First-principles data

[DFT (PBEsol)] Cs2RuCl6 (Fm-3m): ρ = 3.740 g/cm3, average nearest-neighbor distance ⟨d_NN⟩ = 2.602 Å, a = 10.10 Å, average nearest-neighbor distance at the 6-coordinate Ru site = 2.323 Å
[SCAN] Sn2SO, freestanding sheet (remark: doubtful): electron affinity (EA) = 3.55 eV
[PET-OMAD-S (machine-learned potential)] MoRe (P3m1, No. 156), at 4 GPa: mean atomic volume = 14.9 Å³ per atom
[DFT-LDA] HgBa2Ca2Zn3O8 (P4/mmm): electronic density of states near the Fermi level (within about 0.4 eV) = 0.137 states/eV per atom
[DFT (PBE)] TiNbO4 (Cmmm, No. 65): mean atomic volume = 11.3 Å³ per atom
[DFT-LDA] BaMn2As2 (I4/mmm, No. 139): electronic density of states near the Fermi level (within about 0.2 eV) = 0.442 states/eV per atom, maximum local spin moment = 2.846 Bohr magnetons; vs experiment: ordered moment = 3.88 μB (tetragonal ThCr2Si2-type, for Mn, 10 K, neutron powder diffraction)
[DFT (PBEsol)] Zr3Al3C5 (P6_3/mmc, No. 194), +3% uniaxial strain along [0001]: average lateral strain = -0.494 %
[DFT (PBE)] GeSi6C7 (R3m): hole effective mass (harmonic mean over directions) = 0.613 mₑ
[GW (G₀W₀@PBE)] WMoSe2Te2 (P3m1, No. 156), -0.8% uniaxial strain along [1-100] (remark: doubtful): calculated E_g = 0.80 eV
[DFT (PBE)] PbB2GeO6 (R-3), -1% biaxial strain in the (0001) plane: a = 4.797 Å, unit-cell parameter c = 17.07 Å, ρ = 5.819 g/cm3, average nearest-neighbor distance ⟨d_NN⟩ = 1.556 Å, shortest B–neighbor distance in the first coordination shell = 1.383 Å, longest B–neighbour distance in the first coordination sphere = 1.383 Å
[MACE-MPA-0 (machine-learned potential)] Ba2SnTiO6 (Fm-3m, No. 225), at 3 GPa: mean atomic volume = 13.5 Å³ per atom
[DFT (PBE)] Cs2HgO2 (I4/mmm, No. 139), -2% biaxial strain in the (001) plane: E_strain = 2.315 meV/atom, mean in-plane stress σ_∥ (positive = tensile) = -0.531 GPa
[DFT (PBE)] NaBiS2 (R-3m, No. 166), -1.5% biaxial strain in the (0001) plane, other dimensions held: average nearest-neighbor distance ⟨d_NN⟩ = 2.854 Å, shortest Na–neighbor distance in the first coordination shell = 2.912 Å, longest Na–neighbour distance in the first coordination sphere = 2.912 Å
[HSE06 hybrid DFT] ordered GeS1.25Se0.75, freestanding sheet, on the lattice of Sn4S5Se3 (remark: doubtful): electron affinity (EA) = 5.75 eV
[RPBE] Ca2HfMnBi4 (P-4m2, No. 115): magnetization M = 0.38 Bohr magnetons per atom
[DFT-LDA] ordered Sc0.5Ga0.5N (P3m1, No. 156), +3.6% shear strain between [11-20] and [0001]: hole effective mass (harmonic mean over directions) = 0.927 mₑ
[HSE06 hybrid DFT] B2 BaS: calculated E_g = 2.34 eV; vs experiment: BaS (Fm-3m): band gap = 3.78 eV
[DFT (PBEsol)] MgTi (R-3m, No. 166) (remark: without LO-TO splitting): top zone-centre optical mode = 269 cm-1
[optB88-vdW] AuBS2 (Pmc2_1, No. 26): calculated E_g = 0.00 eV
[DFT (PBEsol)] MnBi2Se4 (C2/m, No. 12), -1% biaxial strain in the (001) plane: a = 12.93 Å, b = 3.981 Å, unit-cell parameter c = 15.14 Å, ρ = 7.420 g/cm3, average nearest-neighbor distance ⟨d_NN⟩ = 2.681 Å, shortest Mn–neighbor distance in the first coordination shell = 2.544 Å; vs experiment: MnBi2Se4 (C2/m): a = 13.384, b = 4.093, c = 15.224 Å (on the paper's own axes)
[r2SCAN meta-GGA] ordered SnS0.25Se0.75 (Pmmm, No. 47): ρ = 5.805 g/cm3, average nearest-neighbor distance ⟨d_NN⟩ = 2.965 Å, a = 4.219 Å, b = 5.976 Å, unit-cell parameter c = 8.440 Å, average nearest-neighbor distance at the 6-coordinate Sn site = 2.985 Å
[DFT (PBE)] Sr2PtSeO6 (C2/m) (remark: doubtful): electron effective mass m* = 0.88 mₑ
[PET-MAD-S 1.6 (machine-learned potential)] Al4SbP3 (P-43m), on the lattice of Al4AsP3: G_Hill = 41.27 GPa, VRH Young's modulus = 107.7 GPa, elastic tensor component C11 = 127.2 GPa, elastic tensor component C12 = 74.03 GPa, elastic tensor component C44 = 55.41 GPa, Hill-averaged Poisson ratio = 0.304
[revTPSS] Fe2Pt3Ni3 (Cmmm, No. 65), +3% uniaxial strain along [010]: magnetization M = 1.25 Bohr magnetons per atom